Computed values

Within GGA-PBEsol, Ag2LiNa2F5 (space group Imm2) (under 12 GPa pressure) is found to have a mean atomic volume of 11.0 Å3/atom.
When unstrained Sn6SiO8 (P63mc) is measured, the volume is 18.77 Å³/atom (diffraction). Sn6SiO8 (space group P6_3mc) (-0.5% uniaxial strain parallel to [0001]) was studied in PET-OMat-S (machine-learned potential), where its mean atomic volume equals 19.0 Å3/atom.
Within PW91, TiSi2O6 (space group C222) is found to have a mean atomic volume of 16.0 Å3/atom.
Within SevenNet-l3i5 (machine-learned potential), SnSi5Ge6 (space group C2) (+1% uniaxial strain along [010]) is found to have a mean atomic volume of 23.0 Å3/atom.
Within PET-MAD-S 1.6 (machine-learned potential), WNbSi4 (space group C2/m) is found to have a mean atomic volume of 13.9 Å3/atom.
PtMg (space group P2_13) was studied in GGA-PBEsol, where its mean atomic volume equals 15.9 Å3/atom.
AlCo2Y2As (space group P4mm) was studied in PET-OMat-S (machine-learned potential), where its mean atomic volume equals 18.6 Å3/atom.
Measurements on TlF (Pma2) find a volume of 20.52 Å³/atom (diffraction). Within GGA-PBEsol, TlF (space group Fm-3m) is found to have a mean atomic volume of 21.0 Å3/atom.
Within GGA-PBEsol, Zr2SnSiO8 (space group Pmmm) is found to have a mean atomic volume of 11.5 Å3/atom.
Ga6P5As (space group P3m1) was studied in revPBE, where its mean atomic volume equals 22.1 Å3/atom.
Within SevenNet-0 (machine-learned potential), CuPt-ordered Ga0.5Al0.5As (space group R3m) is found to have a mean atomic volume of 23.6 Å3/atom.
Within PET-MAD-S 1.6+D3(BJ) (machine-learned potential), Al2Ga4SbPAs4 (space group C2) (ε_biax = +1% in the (001) plane) is found to have a mean atomic volume of 23.2 Å3/atom.
Within r²SCAN, ordered Zr0.5Ti0.5O2 (space group P2/c) (ε_biax = +2% in the (010) plane) is found to have a mean atomic volume of 13.1 Å3/atom.
In the lab, unstrained GaAs (F-43m) shows a volume of 22.59 Å³/atom (diffraction). Within GGA-PBE, GaAs (ε_biax = -2% in the (001) plane) is found to have a mean atomic volume of 23.4 Å3/atom.
Within PBE+D3(BJ), TaVSe4 (space group P-6m2) (ε_biax = +0.8% in the (0001) plane) is found to have a mean atomic volume of 20.1 Å3/atom.
Within MACE-MPA-0 (machine-learned potential), Nb5HfCN5 (space group P3m1) (under 4 GPa pressure) is found to have a mean atomic volume of 11.1 Å3/atom.
SbAlP2 (space group P-4m2) was studied in r²SCAN+D3(BJ), where its mean atomic volume equals 24.4 Å3/atom.
Experimentally, unstrained BaFCl (P4/nmm) has a volume of 23.25 Å³/atom (diffraction). Within GGA-PBE, PbFCl-type BaFCl (ε_biax = +0.8% in the (001) plane) is found to have a mean atomic volume of 24.1 Å3/atom.
Within rev-vdW-DF2, AlB2P3 (space group Fmm2) is found to have a mean atomic volume of 19.2 Å3/atom.
BiCuCs2Br6 (space group P4/mmm) was studied in GGA-PBEsol, where its mean atomic volume equals 33.6 Å3/atom.
Within GGA-PBE, ordered Sn0.5Ge0.5 (space group Pmm2) (-3% uniaxial strain parallel to [010]) is found to have a mean atomic volume of 29.5 Å3/atom.
In experiments on NbNO (P21/c), the volume is 10.65 Å³/atom (diffraction). Within PET-MAD-S 1.6 (machine-learned potential), baddeleyite-type NbNO (space group P21/c) is found to have a mean atomic volume of 10.8 Å3/atom.
As measured, Au6Cs4S5 (P31m) at ambient pressure has a volume of 32.04 Å³/atom (diffraction). Within r²SCAN, Au6Cs4S5 (space group P31m) (under 1 GPa pressure) is found to have a mean atomic volume of 31.4 Å3/atom.
ordered CoGe0.25Si0.75 (space group R3) (+1% uniaxial strain parallel to [11-20]) was studied in MACE-MPA-0+D3(BJ) (machine-learned potential), where its mean atomic volume equals 10.9 Å3/atom.
ordered In0.8Al0.2P0.8As0.2 (space group Imm2) was studied in GGA-PBE, where its mean atomic volume equals 25.8 Å3/atom.
Within GGA-PBE, ordered Ge0.125Si0.875C (space group P3m1) is found to have a mean atomic volume of 10.7 Å3/atom.
Within PET-OMAD-S (machine-learned potential), LaYAl2O6 (space group I-42m) is found to have a mean atomic volume of 10.5 Å3/atom.
When unstrained SiO2 (P6222) is measured, the volume is 13.23 Å³/atom (diffraction). SiO2 (space group P6_222) (-1% uniaxial strain parallel to [11-20]) was studied in Vashishta (force field), where its mean atomic volume equals 13.3 Å3/atom.
In experiments on MnS (Fm-3m), the volume is 17.82 Å³/atom (diffraction). MnS (space group Fm-3m) was studied in PBE+D2 (remark: not the ground state), where its mean atomic volume equals 15.6 Å3/atom.
AlGa2ScO6 (space group R3) was studied in MACE-MPA-0 (machine-learned potential), where its mean atomic volume equals 10.1 Å3/atom.
Within MACE-MPA-0 (machine-learned potential), Hf3AlC2 MAX phase (space group P63/mmc) is found to have a mean atomic volume of 15.3 Å3/atom.
HfZrO4 (space group Pc) (+0.5% biaxial strain in the (001) plane) was studied in GGA-PBEsol, where its mean atomic volume equals 11.1 Å3/atom.